Calculated properties

| Compound | Space group | System | experiment | Method | Remark | Atomic volume [Å³/atom] |
|---|---|---|---|---|---|---|
| Ge5SSe3Te | R3m | at 3 GPa | - | HSE | - | 22.0 |
| intermetallic BaPd2Al3 | P6/mmm, hexagonal | - | - | r²SCAN | - | 20.1 |
| NaTlInNbTe4 | I222, orthorhombic | - | - | r²SCAN | - | 34.8 |
| In5As4Sb | I-4, tetragonal | - | - | r2SCAN+SOC | - | 29.7 |
| Cd5STe2Se2 | P1, triclinic | - | - | PET-OMAD-S (machine-learned potential) | - | 29.7 |
| intermetallic Ti4Mo | I4/m, tetragonal | - | - | GGA-PBEsol | - | 16.2 |
| intermetallic W3Rh5 | Amm2, orthorhombic | - | - | r²SCAN | - | 14.3 |
| scandium sulfide (Sc2S) | P63/mmc, hexagonal | - | - | r2SCAN+rVV10 | - | 20.9 |
| intermetallic BaScHg2Al2 | P-3m1, trigonal | - | - | AM05 | - | 24.6 |
| Sc2GaC MAX phase | - | - | - | rev-vdW-DF2 | - | 17.1 |
| intermetallic Mn2PtSn | F-43m, cubic | - | - | optPBE-vdW | not the ground state | 16.1 |
| PbGe2Si7 | R3m | - | - | GGA-PBEsol | - | 22.1 |
| strontium cadmium selenide (Sr2CdSe3) | Immm, orthorhombic | - | - | r2SCAN+D3(BJ) | - | 27.7 |
| ceria (CeO2) | Fm-3m | +1% biaxial strain in the (001) plane | unstrained CeO2 (Fm-3m): volume 13.19 Å³/atom (295 K, diffraction) | PET-OMat-S+D3(BJ) (machine-learned potential) | - | 13.5 |
| tin hafnium sulfide (SnHfS4) | R3m, rhombohedral | - | - | rVV10 | - | 22.8 |
| intermetallic CoNi3 | C2/m, monoclinic | - | - | EAM (force field) | - | 11.0 |
| PdNiSn2 | P4/mmm | - | - | GGA-PBEsol | - | 16.9 |
| vanadium disilicide | Cmcm, orthorhombic | - | VSi2 (P6422): volume 12.82 Å³/atom (diffraction) | r2SCAN+rVV10 | - | 12.8 |
| intermetallic YSn | Cmcm, orthorhombic | - | - | r²SCAN | - | 27.5 |
| Au3PS4 | Pmn21, orthorhombic | - | - | r²SCAN | doubtful: it relaxed to a cell whose proportions differ from the given one's by over 8% | 23.7 |
| NaInAs2O7 | C2, monoclinic | - | NaInAs2O7 (C2/c): volume 13.10 Å³/atom (293 K, diffraction) | WC | - | 13.5 |
| Cs2Cd2SSe2 | C2/m | +2% biaxial strain in the (100) plane | - | r²SCAN | - | 34.7 |
| KF2 | I4/mmm | - | - | PET-OMat-S (machine-learned potential) | - | 18.0 |
| Ga7P2N3Sb2 | R3m, rhombohedral | - | - | r²SCAN | - | 18.4 |
| FePb3SeTe3 | R3m | - | - | r2SCAN+rVV10 | not the ground state | 29.5 |
| zirconium rhodium arsenide (ZrRhAs) | F-43m, cubic | - | - | r²SCAN | - | 18.7 |
| TiSn3S3Se5 | P3m1 | +1.6% uniaxial strain along [1-100] | - | PET-MAD-S 1.6+D3(BJ) (machine-learned potential) | - | 24.1 |
| Cs2H2FCl3 | Fmm2, orthorhombic | -2.4% uniaxial deformation along [100] | - | DFT-LDA | - | 24.8 |
| strontium hafnium vanadium oxide (SrHfV2O8) | P-3m1, trigonal | - | - | r2SCAN+D3(BJ) | - | 15.4 |
| lithium silver selenide (LiAgSe) | F-43m, cubic | - | - | SCAN0 | - | 19.3 |
| intermetallic Mg6ZnGa | I4/mmm, tetragonal | - | - | OFR2 | - | 19.8 |
| tantalum niobium vanadium carbide (TaNbV2C3) | R3m, rhombohedral | - | - | HSE | - | 10.9 |